Experiment gives CdS (P63mc) a band gap of 2.42 eV (wurtzite, at Γ). r2SCAN0 gives hexagonal CdS a calculated E_g (direct) of 3.265 eV.
GFN1-xTB (tight binding) predicts that SiGe (P-6m2) (+2.4% biaxial strain in the (0001) plane) has a calculated E_g (direct) of 0.723 eV.
When BP (F-43m) is measured, the smallest direct gap is 4.25 eV (film, photo- and electroreflectance). HSE06 predicts that zincblende BP (F-43m, cubic) has a calculated E_g (direct) of 4.379 eV.
PBEsol predicts that K1 Te2 Y1 (R-3m, rhombohedral) has a calculated E_g (direct) of 2.082 eV.
Measurements on unstrained Al1 H3 (R-3c) find an optical gap of 3.72 eV (powder, UV-vis diffuse reflectance absorption edge). PBE0 predicts that Al1 H3 (R-3c, rhombohedral) (+2% biaxial strain in the (10-10) plane) has a calculated E_g (direct) of 4.168 eV.
Experimentally, unstrained AlN (adamantine, P63mc) has a band gap of 6.2 eV (300 K). PBEsol+D3 gives wurtzite AlN (P63mc, hexagonal) (-2% biaxial strain in the (0001) plane) a calculated E_g (direct) of 4.479 eV.
In the lab, unstrained Ca1 Cd2 P2 (P-3m1) shows a band gap of 1.58 eV (powder, photoluminescence). PBE0@PBE predicts that Ca1 Cd2 P2 (P-3m1, trigonal) (+1.2% biaxial strain in the (0001) plane) has a calculated E_g (direct) of 2.199 eV.
HSE06 gives Li1 P1 S4 Zn1 (I-4, tetragonal) a calculated E_g (direct) of 4.236 eV.
Measurements on CsH (Fm-3m) find a band gap of 4.4 eV (at zero pressure). GW (G0W0@PBE) predicts that rocksalt CsH (Fm-3m, cubic) has a calculated E_g (direct) of 4.197 eV.
HSE06@PBE predicts that C1 Ca1 N2 (R-3m, rhombohedral) (at 5 GPa) has a calculated E_g (direct) of 5.753 eV.
GW (G0W0@PBE) gives MgHgS2 (P-4m2) (+2% biaxial strain in the (001) plane, other dimensions held) a calculated E_g (direct) of 1.852 eV.
HSE06@PBE predicts that CsAu3Te2 (P-3m1) (on the lattice of CsAu3Se2) has a calculated E_g (direct) of 2.251 eV.